crystal; symmetry; case; theory; cell volume per atom [Å^3/atom]; experimental value
As2Bi4GaIn5; C2, #5; -; GAM; 38.0; -
Ag3WO3F3; R3; -; PET-OMat-S+D3(BJ) (machine-learned potential); 14.4; -
GeSi3; P3m1, #156; -; HISS+SOC; 20.5; -
AlAs2Ga3P2; P3m1, #156; under an applied pressure of 4 GPa; r²SCAN; 20.6; -
SnPbTi2O6; P4mm; -; MACE-MPA-0+D3(BJ) (machine-learned potential); 13.8; -
alpha-tin monosulfide; -; under an applied pressure of 3 GPa; vdW-DF3-opt1; 22.6; SnS (Pnma) at ambient pressure: volume 24.31 Å³/atom (diffraction)
Ba4FN3; Pm-3m, #221; -; LDA; 21.1; -
MoSSe; Cm, #8; -; r2SCAN+rVV10; 19.4; -